{"compound": "NiTeSe", "space_group": "P3m1", "method": "DFT (LDA)", "volume [Å³/atom]": 19.2}
{"compound": "ordered CdS0.5Se0.5(11-20) slab", "space_group": "P3m1", "system": "slab thickness = 8.6 Å", "method": "DFT-PBE", "ionization potential [eV]": 5.98}
{"compound": "GaGe8Si3", "space_group": "P1", "system": "intermediate pair", "method": "DFT-PBE", "remark": "doubtful", "interaction energy of the pair (negative for attraction) [eV]": 0.003}
{"compound": "zirconium molybdenum oxide ZrMo2O8", "space_group": "P-3m1", "system": "freestanding sheet, 1L", "method": "DFT (LDA)", "electron affinity [eV]": 5.85}
{"compound": "L12 PdAu3", "space_group": "Pm-3m", "method": "r2SCAN+rVV10", "energy of mixing from Au and Pd in the Fm-3m structure [meV/atom]": -87.27}
{"compound": "niobium tungsten chromium nitride Nb2WCrN2", "space_group": "P4mm", "system": "(110) surface plane, slab thickness = 8.7 Å", "method": "optB88-vdW", "remark": "doubtful", "density of states within about 0.2 eV of the Fermi level [states/eV per atom]": 0.474}
{"compound": "niobium tungsten hafnium oxide NbWHf2O8", "space_group": "Pm", "method": "DFT-r2SCAN", "density [g/cm³]": 8.716, "mean distance to the nearest neighbour [Å]": 2.020, "lattice constant a [Å]": 4.862, "lattice constant b [Å]": 3.069, "lattice constant c [Å]": 9.725, "β of the conventional cell [°]": 90.00}
{"compound": "BC8 Ge", "method": "GFN1-xTB (tight binding)", "density of states within about 0.4 eV of the Fermi level [states/eV per atom]": 0.206}
{"compound": "rock-salt ZrN(001) slab", "space_group": "Fm-3m", "system": "slab thickness = 9.1 Å", "method": "DFT-PBEsol", "surface energy [J/m2]": 1.67}
{"compound": "B1 HfC(001) slab", "system": "slab thickness = 20.7 Å", "method": "DFT-PBE", "density of states within about 0.2 eV of the Fermi level [states/eV per atom]": 0.113}
{"compound": "Mn3Sn", "space_group": "P63/mmc", "system": "(0001) surface, 4.3 Å film", "method": "DFT (LDA)", "work function [eV]": 4.45}
{"compound": "strontium lanthanum silicide SrLa3Si8", "space_group": "C222", "method": "DFT-PBEsol", "remark": "doubtful: it includes the strain energy of another functional's geometry", "energy of mixing from SrSi2 and LaSi2 in the I41/amd structure [meV/atom]": 2.287}
{"compound": "Pd-Ni compound PdNi", "system": "slab model of the (110) surface, roughly 9 Å in thickness, a {100} face of the cubic parent, outermost palladium substituted with copper", "method": "DFT-r2SCAN", "work function [eV]": 4.69}
{"compound": "CoIrCl6", "space_group": "C2", "method": "rev-vdW-DF2", "formation energy [eV/atom]": -0.73}
{"compound": "indium gallium aluminum nitride InGaAl2N4", "space_group": "P-42m", "system": "neutral N self-interstitial, 32-atom supercell", "method": "DFT (LDA)", "net spin moment of the cell [μB]": 1, "largest spin moment on one atom [μB]": 0.212}
{"compound": "Co-Pt-Ni compound CoPtNi", "system": "slab model of the (001) surface, t_film ≈ 13 Å, surface ∥ parent {0001}_hex, Pd replacing the outermost Pt", "method": "DFT-PBEsol", "work function [eV]": 4.72}
{"compound": "wurtzite BeO", "space_group": "P63mc", "system": "neutral F interstitial, 36-atom cell", "method": "HSE06@PBE", "calculated widest gap near the Fermi level [eV]": 5.190, "calculated gap between filled and empty levels [eV]": 3.329, "net spin moment of the cell [μB]": 1, "largest spin moment on one atom [μB]": 0.369, "expt.": "undoped BeO (wurtzite, P63mc): band gap = 10.6 eV"}
{"compound": "vanadium carbide V2C", "space_group": "P-3m1", "system": "(10-10) surface plane, slab thickness = 12.4 Å", "method": "DFT-PBEsol", "work function [eV]": 3.30}
{"compound": "clinopyroxene MgGeO3(001) slab", "system": "slab thickness = 5.1 Å", "method": "DFT-PBEsol", "calculated band gap [eV]": 2.79, "expt.": "bulk MgGeO3 (Pbca): optical gap = 5.68 eV (polycrystal, 295 K, diffuse reflectance)"}
{"compound": "HfZr2N3", "space_group": "P-3m1", "system": "Na substituting for Hf, 25% Na", "method": "DFT-r2SCAN", "density of states within about 0.4 eV of the Fermi level [states/eV per atom]": 0.265}
{"compound": "ZnSiN2(11-20) slab", "space_group": "P3m1", "system": "slab thickness = 4.6 Å", "method": "DFT-PBEsol", "remark": "doubtful: it includes the strain energy of another functional's geometry", "surface energy [J/m2]": 1.68}
{"compound": "Na2PS3", "space_group": "C2/m", "system": "neutral Na vacancy (site 2 of 2), relative to the pure elements, supercell of 36 atoms", "method": "r2SCAN+D3(BJ)-ATM", "remark": "doubtful: it includes the strain energy of another functional's geometry", "formation energy [eV]": 3.64}
{"compound": "epsilon-Fe2N-type W2C", "system": "neutral W self-interstitial, 27-atom supercell", "method": "DFT-PBE", "density of states within about 0.4 eV of the Fermi level [states/eV per atom]": 0.470}
{"compound": "ruthenium iridium silicide RuIrSi4", "space_group": "P4/mmm", "system": "Fe on the Ru site, on 1 of 4 sublattice sites", "method": "DFT-PBEsol", "density of states within about 0.4 eV of the Fermi level [states/eV per atom]": 0.537}